With HSE06 hybrid DFT, we obtain for Ta4Se3S3 (space group No. 6) a calculated band-gap energy of 0.00 eV.

Calculations on Ag6Ni2RhAu3 (space group No. 65) with GGA-PBEsol yield a calculated band-gap energy of 0.00 eV.

When bulk KTaN2 (Pbca) is measured, the band gap is 2.5 eV (powder, diffuse reflectance). With sX-LDA, we obtain for the KTaN2 (110) surface (space group No. 122) (t_film = 8.2 Å) a calculated band-gap energy of 1.45 eV.

With HISS, we obtain for the (100) surface of Y2InSn2 (space group P4/mbm) (15.4 Å film) a calculated band-gap energy of 0.00 eV.

Calculations on ZnGeTe (space group No. 156) with DFT-LDA yield a calculated band-gap energy of 0.00 eV.

As measured, bulk Au3Cu (ordered L1_2, Pm-3m) has a band gap of 0 eV (metallic, no gap). Calculations on the (311) surface of Au3Cu (space group Pm-3m) (6.0 Å film) with HSE06 hybrid DFT yield a calculated band-gap energy of 0.00 eV.

Calculations on Nb4SbSe8 (space group No. 216) with HISS yield a calculated band-gap energy of 0.00 eV.

Calculations on In2GaSb3 (space group No. 12) with HISS yield a calculated band-gap energy of 0.00 eV.

Calculations on the (001) face of MnSi2 (manganese disilicide) (space group No. 139) (t_film = 14.6 Å) with PBEsol+DMFT yield a calculated band-gap energy of 0.00 eV.

With PBEsol+DMFT, we obtain for the MnCu2Ga (110) surface (space group No. 225) (t_film = 6.2 Å) a calculated band-gap energy of 0.00 eV.

With r2SCAN meta-GGA, we obtain for an ultrathin sheet of MoVTe4 (space group No. 8) (3-layer stack) a calculated band-gap energy of 0.00 eV.

With PBEsol+DMFT, we obtain for a sheet of Sr2FeO3Br (space group P4/nmm) (2 layers) a calculated band-gap energy of 2.81 eV.

Calculations on the MgZn2P2 (11-20) surface (space group No. 164) (t_film = 5.9 Å) with r2SCAN meta-GGA yield a calculated band-gap energy of 0.94 eV.

With HSE06 hybrid DFT, we obtain for the half-Heusler ZrNiBi (110) surface (t_film = 6.6 Å) a calculated band-gap energy of 0.00 eV.

Calculations on BeZn3Te2S2 (space group No. 35) with DD-RSH-CAM yield a calculated band-gap energy of 2.29 eV.

Calculations on the Cd2OSe (100) surface (space group No. 36) (t_film = 3.7 Å) with GGA-PBEsol yield a calculated band-gap energy of 1.75 eV.